DFT results

compound & symmetry & system & method & volume [A^3/atom] & measured \\
\hline
Hg4AsP7 & P1 & - & HSE06 & 23.5 & - \\
MoP & P$\bar{6}$m2 & - & LDA & 14.0 & volume = 14.35 Å³/atom (diffraction) \\
KAlTe$_{2}$ & I$\bar{4}$2d & - & r2SCAN & 36.4 & - \\
CsCl-type VRu & - & - & HISS & 13.0 & volume = 13.37 Å³/atom (diffraction) \\
ZrSnS$_{4}$ & P$\bar{3}$m1 & SL with (m, n) = (2, 2) & PET-OMat-S+D3(BJ) (machine-learned potential) & 22.2 & - \\
Zr$_{3}$MoPd$_{2}$Si$_{3}$ & Amm2 & - & HSEsol & 16.1 & - \\
Zr4N2SbS & P-6m2 & - & r2SCAN & 16.2 & - \\
B19 VPt & - & under uniaxial strain of +3% in the [001] direction & rVV10 & 14.8 & unstrained VPt (P4/mmm): volume = 14.08 Å³/atom (diffraction) \\
GaAlB$_{3}$N$_{5}$ & R3m & P = 5 GPa & HSE06 & 7.6 & - \\
TaAl & Cmmm & - & r2SCAN & 16.6 & - \\
Zn2SiGeSe6 & R3 & +0.75% uniaxial strain along [0001] & r2SCAN+D3(BJ) & 22.0 & - \\
TaW$_{2}$MoAs$_{4}$ & Pmm2 & - & PET-MAD-S 1.6 (machine-learned potential) & 16.5 & - \\